Calculations on ordered SiS0.5Se1.5 [No. 5] with LDA yield a hole eff. mass (directional harmonic avg.) of 0.817 m0. Calculations on Ag2HgGeS3Te [No. 8] (-1.5% biaxial strain in the (001) plane) with r2SCAN yield a volume per atom of 24.7 A^3/atom. With r2SCAN, we obtain for Ti4ZrV3C4 [No. 160] a volume per atom of 12.8 A^3/atom. As measured, unstrained MnB2 (AlB2 type, P6/mmm) has a saturation moment per atom of 0.0833 μB (bulk magnetic measurements). Calculations on AlB2-type manganese diboride (+1.12% shear strain between [0001] and [11-20]) with PBEsol yield a magnetization M of 0.00 μB per atom. With B3PW91, we obtain for ScTaN2O [No. 42] a calculated Eg of 2.88 eV. Calculations on β1-Cu3Al [Fm-3m] (+2% biaxial strain in the (111) plane) with HSE06 yield an electronic density of states near the Fermi level (within about 0.2 eV) of 0.223 states/eV per atom, a ⟨vF⟩ of 14.29 10⁵ m/s, an E(ε) − E(0) of 7.367 meV atom⁻¹ and an avg. in-plane stress (+ = tension) of 4.980 GPa. With PBEsol, we obtain for Eu2HfZrP4 [No. 10] (remark: not the ground state) an electronic density of states near the Fermi level (within about 0.2 eV) of 1.288 states/eV per atom, a spin polarisation of the electronic states near the Fermi level of 85.38 %, a Hill shear modulus of 64.29 GPa, a modulus of elasticity (Hill average) of 157.6 GPa, a highest spin magnetic moment among all atomic sites of 6.556 Bohr magnetons and a Poisson's ratio (Voigt–Reuss–Hill average) of 0.226. Calculations on MgGeN2 [R3m] (+0.5% uniaxial strain along [0001]) with r2SCAN yield a minimum optical phonon frequency ω_min at the Γ point (imaginary modes negative) of 162.1 cm⁻¹, a lattice thermal conductivity at room temperature, averaged over x, y and z of 54.41 W/(m K), a phonon thermal conductivity perpendicular to the c-axis at room temperature of 61.71 W/(m K), a lattice thermal conductivity parallel to c (300 K) of 39.80 W/(m K) and an isotropic average of the lattice thermal conductivity tensor at room temperature in the absence of isotopic disorder of 61.84 W/(m K). Calculations on AgHSe [Aem2] (+3% biaxial strain in the (100) plane) with r2SCAN+D3(BJ) yield a minimum optical phonon frequency ω_min at the Γ point (imaginary modes negative) of 47.71 cm⁻¹. Calculations on Al5C3N [No. 186] with HSE06 yield a calculated minimum vertical band gap of 2.450 eV. Calculations on CsCdAs [No. 12] with PBEsol yield a Debye temperature from elastic constants of 130.4 K. Calculations on Nb2Mo2Se5Te3 [P3m1] with HSE06 yield a magnetization M of 0.15 μB per atom. As measured, In (face-centred tetragonal, I4/mmm) has a density of 7.31 g/cm³ (293 K). With PBEsol, we obtain for In (indium) [No. 63] a ρ_calc of 7.399 g/cm^3, a ⟨dNN⟩ of 3.251 Å and a minimum pair distance r_min around In sites of 3.251 Å. Calculations on BaPO3 [No. 160] with LDA (remark: doubtful) yield a hole eff. mass (directional harmonic avg.) of 5.492 m0. Calculations on MgSnTe2 [No. 166] with PET-OMAD-S (machine-learned potential) yield a minimum optical phonon frequency ω_min at the Γ point (imaginary modes negative) of 47.05 cm⁻¹. In experiments on SiO2 (P42/mnm), the optical gap is 8.75 eV (single crystal, 290 K, optical absorption threshold). Calculations on β-cristobalite silica [No. 122] with evGW0@r2SCAN yield a calculated minimum vertical band gap of 9.494 eV. Calculations on LaLu3S8 [No. 1] with r2SCAN+rVV10 yield an E_form of -2.04 eV atom⁻¹. In experiments on unstrained AuSn2 (Pbca), the volume is 23.88 Å³/atom (diffraction). Calculations on AuSn2 [No. 58] (+1.5% biaxial strain in the (010) plane) with HSE06 yield a volume per atom of 25.8 A^3/atom. With HSE06, we obtain for Al4N3P [Pmm2] a bulk elastic modulus of 163 GPa. With MS0, we obtain for MoAs2 (molybdenum diarsenide) [No. 12] (started as C2/m) an electronic density of states near the Fermi level (within about 0.2 eV) of 0.317 states/eV per atom. With optB88-vdW, we obtain for BaCuAs2 [No. 166] a volume per atom of 24.2 A^3/atom. With PBEsol, we obtain for MgHg2Zn3S6 [No. 156] an E_form of -0.68 eV atom⁻¹. Calculations on LiVF6 [No. 12] (+2.4% uniaxial strain along [001], other dimensions held) with r2SCAN+D3(BJ) yield a calculated minimum vertical band gap of 3.439 eV. Calculations on Cs6OTe2 [No. 225] with r2SCAN yield a static relative permittivity of 10.2.